Calculated properties

| Compound | Symmetry | System | Functional | Average volume per atom [Å³/atom] | expt. |
|---|---|---|---|---|---|
| NbW3S3Se5 | Cm | -1.5% uniaxial strain along [001] | GFN1-xTB (tight binding) | 17.6 | - |
| monoclinic Hf3NbN4 | C2/m | biaxially strained by -2.4% in the (010) plane | DFT (PBEsol) | 10.8 | - |
| tetragonal RuNiAl2 | P4/mmm | biaxially strained by +2% in the (110) plane | DFT (PBEsol) | 12.9 | - |
| rock-salt NbC | - | - | PBE+SOC | 11.3 | volume 11.16 Å³/atom (diffraction) |
| orthorhombic K3RbSeTe4 | Imm2 | biaxially strained by -1.5% in the (001) plane | PET-OMat-S (machine-learned potential) | 43.1 | - |
| hexagonal Ru5Pt3 | P-6m2 | biaxially strained by +0.8% in the (0001) plane | DFT (r2SCAN) | 14.4 | - |
| alpha-GeTe | - | biaxially strained by -1.6% in the (10-10) plane | DFT (PBE) | 28.3 | unstrained GeTe (Fm-3m): volume 27.16 Å³/atom (diffraction) |
| TaGeSi | P3212 | -1% biaxial strain in the (11-20) plane | DFT (PBE) | 15.3 | - |
| trigonal HfPb5C3Ge3 | P3m1 | - | DFT (PBEsol) | 22.1 | - |
| tetragonal PbTiO3 | P4mm | - | DFT (PBE) | 14.1 | volume 12.67 Å³/atom (158 K, diffraction) |
| orthorhombic Co2PtAl | Pmmm | - | PET-OMat-S (machine-learned potential) | 12.8 | - |
| tetragonal ZnGaAlSe4 | I-4 | - | DFT (PBEsol) | 23.5 | - |
| hexagonal WMoS2Se2 | P-6m2 | under uniaxial strain of +1.5% in the [1-100] direction | GFN1-xTB (tight binding) | 18.4 | - |
| orthorhombic ordered Mg0.4Zn0.6O | Imm2 | biaxially strained by +1.5% in the (010) plane | SevenNet-0 (machine-learned potential) | 12.6 | - |
| orthorhombic ordered GaP0.25As0.75 | Pmm2 | - | MACE-MPA-0 (machine-learned potential) | 22.9 | - |
| rhombohedral Bi2Se3 | - | - | r²SCAN+D4 | 29.2 | volume 28.38 Å³/atom (diffraction) |